Calculated properties

With optB88-vdW, we obtain for WZrSe4 (P-6m2) a B0 of 43 GPa. Calculations on NaCuSe (P4/nmm) (-2.4% uniaxial strain along [110]) with DFT-PBEsol yield a minimum optical phonon frequency ω_min at the Γ point (imaginary modes negative) of 47.76 cm⁻¹. With SCAN, we obtain for gamma-TiCu (P4/nmm) (-3% uniaxial strain parallel to [001]) a DOS near EF (about ±0.2 eV) of 0.535 states/eV per atom and an average Fermi velocity of 3.836 10⁵ m/s. With PET-OMAD-S (machine-learned potential), we obtain for Hf2TiNbN4 (R3m) ((0001) plane strained biaxially by -1%) an energy difference ΔE with respect to the unstrained lattice of 2.487 meV per atom and an avg. in-plane stress (+ = tension) of -3.781 GPa. Calculations on Ga2Al3Sb5 (I-4m2) (at 6 GPa) with DFT-PBE yield an atomic volume of 27 Å3/atom. With DFT-PBE, we obtain for Ag2CdIn (Pmm2) a ΔHf of 0.0 eV atom⁻¹. Calculations on Au4AlGa3O8 (P-3m1) with MACE-MPA-0 (machine-learned potential) yield an elastic constant C44 of 33.43 GPa, a Poisson's ratio νH in the Hill approximation of 0.332, a longitudinal wave speed cL in a polycrystal of 4.681 km/s, a transverse sound velocity vt of the polycrystalline aggregate of 2.350 km/s and a θD^el of 339.6 K. With PET-MAD-S 1.6+D3(BJ) (machine-learned potential), we obtain for BiTeF (P6_3mc) a minimum optical phonon frequency ω_min at the Γ point (imaginary modes negative) of 12.32 cm⁻¹. Calculations on NbW2MoSi8 (P2/m) ((010) plane strained biaxially by +0.75%) with PET-MAD-S 1.6 (machine-learned potential) yield an energy difference ΔE with respect to the unstrained lattice of 1.846 meV per atom and an avg. in-plane stress (+ = tension) of 2.978 GPa. With DFT-PBEsol, we obtain for GaAlNP (Pmm2) a density of states at the Fermi level of 0.041 states/eV per atom. Calculations on a free-standing 2D crystal of ordered Hf0.5Ti0.5Se2 (strained +0.75% along both in-plane axes) with DFT-PBE yield an E_vac − E_VBM of 5.3 eV. Calculations on a free-standing 2D crystal of ordered MoS0.5Se1.5 with RPBE yield a calculated minimum direct energy gap of 1.421 eV. Calculations on BaSrTi2O6 (BST50) (Pmm2) ((100) plane strained biaxially by +0.5%) with rigid-ion Morse (force field) (remark: doubtful) yield an atomic volume of 13 Å3/atom. Calculations on PbMgSb4O12 (P-31m) with SevenNet-l3i5 (machine-learned potential) yield a B0 of 99 GPa. Calculations on VNi4Si10 (R-3m) with revPBE yield a DOS near EF (about ±0.4 eV) of 0.351 states/eV per atom. Calculations on TaNb3N4 (C2/m) with DFT-PBEsol yield a DOS near EF (about ±0.2 eV) of 0.427 states/eV per atom. With DFT-PBEsol, we obtain for PbGeSSe (Pmc2_1) ((010) plane strained biaxially by -1.5%) a conduction-band effective mass of 0.23 m_0. Calculations on 4H-ZnS (P63mc) (-3% biaxial strain in the (0001) plane) with Stillinger-Weber (force field) yield an energy difference ΔE with respect to the unstrained lattice of 17.45 meV per atom and an avg. in-plane stress (+ = tension) of -5.828 GPa. Calculations on Fe7Pd (Cmmm) (-1% uniaxial strain parallel to [100]) with DFT-PBEsol yield a net magnetization of 2.2 μB per atom. When unstrained BN (F-43m) is measured, the volume is 5.91 Å³/atom (diffraction). Calculations on wurtzite boron nitride (+2% uniaxial strain parallel to [1-100]) with GFN1-xTB (tight binding) yield an atomic volume of 6 Å3/atom. Calculations on GeSi2C2Sn (Imm2) with MACE-MPA-0 (machine-learned potential) yield a Voigt–Reuss–Hill shear modulus of 48.72 GPa and a VRH Young's modulus of 122.9 GPa. Calculations on SnSi3Ge4 (Pmm2) (+2% biaxial strain in the (001) plane) with GFN1-xTB (tight binding) yield an energy difference ΔE with respect to the unstrained lattice of 5.941 meV per atom and an avg. in-plane stress (+ = tension) of 1.929 GPa. Calculations on TaVO5 (Cmmm) with r2SCAN+rVV10 yield a DOS near EF (about ±0.4 eV) of 0.103 states/eV per atom. Measurements on unstrained CoFe (Pm-3m) find a volume of 11.66 Å³/atom (diffraction). Calculations on B2 CoFe (Pm-3m) (+3% uniaxial strain parallel to [111]) with PET-OMat-S (machine-learned potential) yield an atomic volume of 12 Å3/atom.